Task: estimate the B3LYP result for CF4 [C2/c].
Answer: calculated band gap 12.04 eV

Task: estimate the DFT-HSE06 result for AlYLa2O6 [R-3].
Answer: calculated band gap 6.21 eV

Task: estimate the DFT-HSE06 result for Sr2YO3 [P-3m1] (P3m1 order with 17% unlike pairs).
Answer: calculated band gap 0.00 eV

Task: estimate the DFT-PBEsol result for In6Sr2Si [P-3m1].
Answer: calculated band gap 0.00 eV

Q: What does DFT-HSE06 give for BiAgNa2S4 [P2]?
A: The calculated band gap is 0.00 eV.

Q: What does r2SCAN+D3(BJ)-ATM give for ordered Hf0.75Zr0.25O2 [Amm2] (+3% biaxial strain parallel to (001))?
A: The calculated band gap is 4.38 eV.

In the lab, unstrained InTi2N (Cr2AlC type, P63/mmc) shows a band gap of 0 eV (a metal, no gap).
Q: What does TPSS give for InTi2N MAX phase (+3% biaxial strain parallel to (0001))?
A: The calculated band gap is 0.00 eV.

Q: What does WC give for Ni5V [Cmmm]?
A: The calculated band gap is 0.00 eV.

Task: estimate the DFT-PBEsol result for Ni3La4O8 [I4/mmm] (under 8 GPa pressure).
Answer: calculated band gap 0.00 eV

Q: What does DFT-PBEsol give for PbCu2RhSc4 [R-3m] (in the Sc4RhCu2Ga lattice)?
A: The calculated band gap is 0.00 eV.

Task: estimate the DFT-r2SCAN result for Ga2Ni2Sr [I4/mmm].
Answer: calculated band gap 0.00 eV

Q: What does HSE06+D3(BJ) give for AgS2TaO7 [Cmcm]?
A: The calculated band gap is 3.59 eV.

Q: What does DFT-HSE06 give for CoAgRb2Cl6 [P-3m1]?
A: The calculated band gap is 2.39 eV.

Q: What does r2SCAN+rVV10 give for TiZrHfO6 [I4mm]?
A: The calculated band gap is 1.82 eV.

Task: estimate the DFT (LDA) result for SnZrTeS2Se [Cm].
Answer: calculated band gap 0.00 eV

Q: What does DFT (LDA) give for Al4InSb4As [I-4]?
A: The calculated band gap is 1.17 eV.

Task: estimate the DFT-r2SCAN result for Fe2Co2In [R-3m].
Answer: calculated band gap 0.00 eV

Task: estimate the DFT-HSE06 result for Zn2Pb4N2AsP [Pm].
Answer: calculated band gap 0.51 eV

Task: estimate the M06-SX result for CuScO3 [R-3c].
Answer: calculated band gap 0.00 eV

Task: estimate the OFR2 result for CdNa2GeSe2Te2 [Fmm2].
Answer: calculated band gap 0.27 eV

Task: estimate the DFT-PBEsol result for SbS2H [R3m].
Answer: calculated band gap 0.00 eV

As measured, PbTe0.5Se0.5 (alloy, Fm-3m) has a band gap of 0.3 eV (300 K, optical gap).
Task: estimate the DFT-r2SCAN result for ordered PbTe0.5Se0.5 [P4/mmm].
Answer: calculated band gap 0.00 eV

Q: What does DFT-HSE06 give for Bi2BaO4 [Fd-3m] (in the BaLu2O4 lattice)?
A: The calculated band gap is 2.20 eV.

Task: estimate the DFT-r2SCAN result for Sc4HgAs4Se [R3m].
Answer: calculated band gap 1.69 eV

Task: estimate the DFT-HSE06 result for AgSeO2F [P2_1/m].
Answer: calculated band gap 3.52 eV

Q: What does DFT-HSE06 give for TaLiO2 [P6_3/mmc]?
A: The calculated band gap is 2.73 eV.

In experiments on unstrained ZrO2 (P21/c), the band gap is 5.5 eV.
Task: estimate the evGW0@PBEsol result for antipolar orthorhombic ZrO2 (+0.8% biaxial strain parallel to (001)).
Answer: calculated band gap 5.45 eV

Q: What does M08-HX give for UPbBa2O6 [Fm-3m]?
A: The calculated band gap is 5.56 eV.

Q: What does SG4 give for Cu2ZnSnSe2Te2 [P1]?
A: The calculated band gap is 0.00 eV.

Task: estimate the LAK result for Ni3GeSi2 [Pmm2] (under +4.5% shear between [001] and [100]).
Answer: calculated band gap 0.00 eV

Task: estimate the rVV10 result for CHN5Te3 [Cc].
Answer: calculated band gap 0.00 eV

Q: What does DFT (LDA) give for Cr6Fe7 [R-3m]?
A: The calculated band gap is 0.00 eV.